Task: estimate the DFT (PBEsol) result for a copper atom occupying an iron lattice site in hexagonal BaFe$_2$Al$_9$ [P6/mmm] (Cu doping level: 25%).
Answer: average DOS within approximately ±0.4 eV of the Fermi level 0.327 states/eV per atom

Task: estimate the DFT (PBEsol) result for a (010)-oriented surface of orthorhombic Y$_2$Sc$_3$N$_5$ [Immm] (4.7 Å thin film).
Answer: calculated E$_g$^dir 0.454 eV

Q: What does DFT (PBE) give for the (001) surface of PdNiSi2 [P21] (9.3 Å film) (remark: doubtful: it includes the strain energy of another functional's geometry)?
A: The E$_{surf}$ is 0.60 J/m².

Task: estimate the PBE0@PBE result for monoclinic ordered W$_{0.5}$Mo$_{0.5}$SSe [Cm].
Answer: calculated band gap 1.84 eV
When W0.5Mo0.5SSe (alloy, P63/mmc) is measured, the optical gap is 1.74 eV (nanostructure, UV-Vis absorbance).

Q: What does DFT (PBE) give for a (100)-oriented film of CdAl$_2$ (t$_{film}$ ≈ 7 Å, surface ∥ parent {110}_cubic, outermost Cd → Li)?
A: The work function is 3.73 eV.

Q: What does DFT (PBE) give for monoclinic BiSbSeTe$_2$ [Cm] (remark: without LO-TO splitting)?
A: The highest Γ-point phonon frequency is 169 cm⁻¹.

Task: estimate the DFT-LDA result for a (0001)-oriented surface of hexagonal Au$_2$InGa$_2$ [P6$_3$/mmc] (19.7 Å thin film).
Answer: work function 4.35 eV

Q: What does DFT (PBEsol) give for a (110)-oriented surface of tetragonal WSi$_2$ [I4/mmm] (6.8 Å thin film)?
A: The work function is 4.40 eV.
When WSi2 (I4/mmm) is measured, the work function is 4.7 eV (approximate mid-value of reported values).

Task: estimate the DFT-LDA result for MoGe2 [Pnma].
Answer: average DOS within approximately ±0.4 eV of the Fermi level 0.147 states/eV per atom

Task: estimate the DFT (PBEsol) result for a (010)-oriented surface of monoclinic AgCuS$_2$ [P2$_1$/c] (7.2 Å thin film).
Answer: work function 5.27 eV

Q: What does HSE06@PBE give for a (10$\bar{1}$0)-oriented surface of AlN (10.8 Å thin film)?
A: The calculated band gap is 3.94 eV.
Experiment gives bulk AlN (wurtzite, P63mc) a band gap of 6.2 eV (300 K, direct).

Task: estimate the PBE0@PBE result for a (010)-oriented surface of monoclinic ordered Hf$_{0.5}$Zr$_{0.5}$O$_2$ [P2$_1$/m] (5.4 Å thin film).
Answer: electron affinity χ 1.25 eV

Q: What does BLYP give for a (100)-oriented surface of orthorhombic InGa$_2$P$_2$As [Imm2] (8.1 Å thin film)?
A: The ionization potential (IP) is 4.74 eV.

Q: What does DFT (PBE) give for a neutral P-on-Al antisite in Al2PAs [R-3m] (52-atom cell)?
A: The mean radial displacement of the defect's first coordination shell (positive outward) is -0.008 angstrom and the maximum host-atom displacement is 0.108 angstrom.

Task: estimate the PBE+D3 result for a (11$\bar{2}$0)-oriented film of ordered Mg$_{0.5}$Zn$_{0.5}$Se (≈8-Å-thick layer, film plane {110} in the underlying cubic frame).
Answer: ionization potential (IP) 6.00 eV

Task: estimate the DFT (PBEsol) result for GaAlN2 [Cm].
Answer: V/N 10.9 A^3/atom